Calculated properties

In experiments on Mo3Pt (Pm-3n), the volume is 15.50 Å³/atom (diffraction). When Cr3Si-type Mo$_3$Pt is calculated with DFT (PBEsol), the atomic volume is 15.2 Å³ per atom.

When AuO$_2$F (space group C222$_1$) is calculated with rev-vdW-DF2, the atomic volume is 14.1 Å³ per atom.

We ran DFT (PBEsol) on Ti$_3$Cr$_2$C$_2$N$_3$ (space group R3m) and found that its atomic volume is 9.1 Å³ per atom.

When C18H18Br2N2O2 (P-1) is measured, the volume is 10.70 Å³/atom (296 K, diffraction). We ran rVV10 on C18H18Br2N2O2 (space group P-1) and found that its atomic volume is 10.0 Å³ per atom.

We ran PET-OMat-S (machine-learned potential) on TaRh$_2$ (space group Pnma) and found that its atomic volume is 15.3 Å³ per atom.

When La$_2$Fe$_2$CoPtB$_4$ (space group C222) is calculated with DFT (r2SCAN), the atomic volume is 14.1 Å³ per atom.

We ran DFT (PBEsol) on MnFe$_5$PtCo (space group Amm2) (at 7.5 GPa) and found that its atomic volume is 11.4 Å³ per atom.

We ran DFT (r2SCAN) on LuAgOSe (space group P4/nmm) and found that its atomic volume is 17.8 Å³ per atom.

When Zr (Im-3m) is measured, the volume is 23.72 Å³/atom (diffraction). When zirconium (space group Fm-3m) is calculated with DFT (r2SCAN), the atomic volume is 23.3 Å³ per atom.

When HgMoF$_6$ (space group R-3m) is calculated with vdW-DF2, the atomic volume is 18.8 Å³ per atom.

We ran hybrid DFT (HSE06) on Ba$_2$Pt$_3$CuSn$_4$ (space group P-4m2) and found that its atomic volume is 24.0 Å³ per atom.

We ran MACE-MPA-0 (machine-learned potential) on BaPb (space group P6$_3$/mmc) and found that its atomic volume is 46.5 Å³ per atom.